Computed values

rhombohedral lithium zinc nitride Li4ZnN2 in #166 was studied in AM05, where its computed direct band gap equals 2.025 eV.

Within SevenNet-l3i5 (machine-learned potential), rhombohedral Cu-Zn compound CuZn5 in #155 (remark: doubtful: it relaxed to a cell whose proportions differ from the given one's by over 8%) is found to have an E_f of -0.05 eV atom⁻¹.

Within MS-PBEl, CsC2 in I4/mmm is found to have an electronic DOS in a window of about ±0.2 eV centered on the Fermi energy of 1.375 states/eV per atom and an average electron speed at the Fermi level of 1.509 10⁵ m/s.

Within HSE, IrCu2Al in F-43m is found to have a minimum optical phonon frequency ω_min at the Γ point (imaginary modes negative) of 143.9 1/cm.

hexagonal potassium silver fluoride KAgF2 in #194 (-3% biaxial strain parallel to (11-20)) was studied in r2SCAN+D3(BJ), where its atomic volume equals 15.8 Å3/atom.

LaRhAs in I41md was studied in rVV10, where its atomic volume equals 22.9 Å3/atom. As measured, it has a volume of 21.84 Å³/atom (diffraction).

Within HSE, tetragonal ordered SnS0.2Se0.8 in #139 is found to have a K0 of 53 GPa.

Within r²SCAN, trigonal ordered PbSi0.25Ge0.75 in #156 (-0.75% biaxial strain parallel to (10-10)) is found to have a minimum optical phonon frequency ω_min at the Γ point (imaginary modes negative) of 24.00 1/cm.